First-principles data

Compound; Symmetry; Case; Method; Remark; Result; measured
trigonal Ni₂Al₃(022̄1) slab; P3̄m1; outer planes as cut: Ni/Ni/Al/Al2 at depths of 0.0/0.1/0.8/0.9 Å, axes: 4.0 × 4.0 × 4.9 Å; rev-vdW-DF2; not checked against measurements; workfunction 4.57 eV; -
cubic TiN (titanium nitride); Fm3̄m; (332) slab, miscut from nitrogen-terminated (111), not reconstructed, second most favorable edge in PBEsol at the middle of the chemical potential range, most undercoordinated atom N with 2 neighbors, 0.33 N atoms per period above the bulk-plus-terrace count; r2SCAN+rVV10 on rescaled PBEsol geometries; not checked against measurements; workfunction 7.32 eV; TiN (Fm-3m): work function = 4.5 eV
NiSi2; Fm-3m; (311) surface, outer planes as cut: Si/Si/Ni/Si at depths of 0.0/0.8/1.2/1.6 Å; rev-vdW-DF2; not checked against measurements; workfunction 4.88 eV; NiSi2 (Fm-3m): work function = 5.03 eV
Cu(111) under 3% of biaxial compression; -; -; RPBE; -; workfunction 4.65 eV; -
orthorhombic NiSi (nickel monosilicide); Pnma; (102) slab, outer planes as cut: Si/Ni/Si/Si at depths of 0.0/0.1/0.3/0.4 Å, axes: 5.2 × 3.4 × 5.6 Å; r2SCAN+rVV10//rev-vdW-DF2; not checked against measurements; workfunction 4.79 eV; NiSi (Pnma): work function = 4.84 eV (approximate value)
orthorhombic ZrSi₂ (zirconium disilicide); Cmcm; (111) slab, outer planes as cut: Zr/Si/Si2/Si at depths of 0.0/0.1/0.9/1.7 Å, axes: 3.7 × 14.8 × 3.7 Å; r2SCAN+rVV10//rev-vdW-DF2; not checked against measurements; workfunction 4.03 eV; ZrSi2 (Cmcm): work function = 3.8 eV (298 K)
Ir(111) with 1/4 ML of substitutional Mo in the topmost layer; -; -; DFT-PBEsol; the added element's arrangement is assumed; workfunction 5.45 eV; -
cubic RuAl (ruthenium aluminide); Pm3̄m; (100) slab, 17.9 Å slab, cut between atomic planes 1.49 Å apart, with Ru outermost on one side and Al on the other, reconstructed in a cell of 4.22 × 4.22 Å; DFT-r2SCAN; r2SCAN probably overstates the clean faces' magnetism; "workfunction (on the side cut with Ru outermost) 4.36 eV; workfunction (on the side cut with Al outermost) 3.20 eV"; -
tetragonal Pt₂Si (diplatinum silicide); I4/mmm; (103) slab, outer planes as cut: Pt/Pt/Si/Pt at depths of 0.0/0.9/1.3/1.8 Å, axes: 4.0 × 4.0 × 6.0 Å; RPBE//rev-vdW-DF2; not checked against measurements; workfunction 5.09 eV; Pt2Si (I4/mmm): work function = 5.6 eV (approximate mid-value of reported values)
TiSi2; Fddd; (110) surface, outer planes as cut: Ti2/Si2/Si2/Ti2 at depths of 0.0/0.7/1.4/2.1 Å, axes: 4.8 × 8.3 × 8.5 Å; RPBE//rev-vdW-DF2; not checked against measurements; workfunction 3.24 eV; TiSi2 (Fddd): work function = 3.95 eV
hexagonal Ru (ruthenium); P6₃/mmc; (21̄1̄0) slab, vicinal surface without reconstruction, (101̄0) terraces ending in two closely spaced planes, edge termination ranked second in stability by PBEsol, whose most undercoordinated atom is 5-coordinate Ru; DFT-PBEsol; not checked against measurements; workfunction 4.24 eV; Ru (hcp, P63/mmc): work function = 4.71 eV (298 K)
cubic Al (aluminum); Fm3̄m; (100) slab, no reconstruction; DFT-PBEsol; not checked against measurements; workfunction 4.32 eV; work function = 4.2 eV (single crystal, (100) face, photoelectric)
hexagonal TaSi₂ (tantalum disilicide); P6₄22; (101̄1) slab, outer planes as cut: Ta/TaSi/Si/Si at depths of 0.0/0.6/1.1/1.7 Å; RPBE//rev-vdW-DF2; not checked against measurements; workfunction 3.52 eV; TaSi2 (P6222): work function = 4.71 eV (298 K)
Ni2Si; Pnma; (111) surface, outer planes as cut: Ni/Ni/Ni/Ni at depths of 0.0/0.2/0.3/0.5 Å, axes: 5.0 × 3.7 × 7.0 Å; rev-vdW-DF2; not checked against measurements; workfunction 4.99 eV; Ni2Si (Pnma): work function = 4.9 eV
cubic Pb (lead); Fm3̄m; (111) slab, no reconstruction; r2SCAN+rVV10 on rescaled PBEsol geometries; not checked against measurements; workfunction 3.85 eV; work function = 4.05 eV (single crystal, (111) face, angle-resolved photoemission)
cubic NiAl (nickel monoaluminide); Pm3̄m; (3 1̄ 1) face, unreconstructed, vicinal to Al-ended (100), lowest-energy edge termination in PBEsol at midway chemical potentials, whose least coordinated atom is Al with 7 neighbours, with 1 fewer Al atom per period than the crystal and its terraces would have; RPBE on rescaled PBEsol geometries; not checked against measurements; workfunction 4.17 eV; -
Ti5Si3; P63/mcm; (0001) surface, outer planes as cut: Ti3Si3/Ti2/Ti3Si3/Ti2 at depths of 0.0/1.3/2.6/3.8 Å; r2SCAN+rVV10//rev-vdW-DF2; not checked against measurements; workfunction 4.43 eV; Ti5Si3 (P63/mcm): work function = 3.71 eV
WSi₂ (tungsten disilicide); -; (310) slab, C11b structure, unreconstructed, vicinal to (110); r2SCAN+rVV10 on rescaled PBEsol geometries; not checked against measurements; workfunction 4.77 eV; -
graphene; -; -; rev-vdW-DF2; -; workfunction 4.40 eV; -
CoSi₂ (cobalt disilicide); -; (113) slab, fluorite-type, no reconstruction, stepped surface with (111) terraces ending in a full Si-Co-Si layer, edge termination ranked most stable by PBEsol at the midpoint of the chemical potential range, minimum coordination number 5 (on Si), 1 extra Si atom per period with respect to the crystal and its terraces; RPBE on rescaled PBEsol geometries; not checked against measurements; workfunction 4.63 eV; -
IrSi; Pnma; (110) surface, outer planes as cut: Si/Si/Ir2/Si at depths of 0.0/0.4/0.9/1.4 Å, axes: 5.6 × 3.3 × 6.3 Å; optB88-vdW//rev-vdW-DF2; not checked against measurements; workfunction 4.84 eV; IrSi (Pnma): work function = 5.08 eV (photoemission in UHV)
W(110) with 1/4 ML of substitutional Ta in the topmost layer; -; -; RPBE; the added element's arrangement is assumed; workfunction 4.62 eV; -
cubic Rh (rhodium); Fm3̄m; (701) slab, miscut from (100), without reconstruction; LDA on rescaled PBEsol geometries; not checked against measurements; workfunction 5.30 eV; Rh (Fm-3m): work function = 4.98 eV (thermionic emission)
hexagonal VSi₂ (vanadium disilicide); P6₂22; (112̄2) slab, outer planes as cut: VSi2/VSi2/VSi/Si at depths of 0.0/0.3/0.6/0.7 Å; RPBE//rev-vdW-DF2; not checked against measurements; workfunction 4.43 eV; VSi2 (P6222): work function = 3.2 eV (298 K)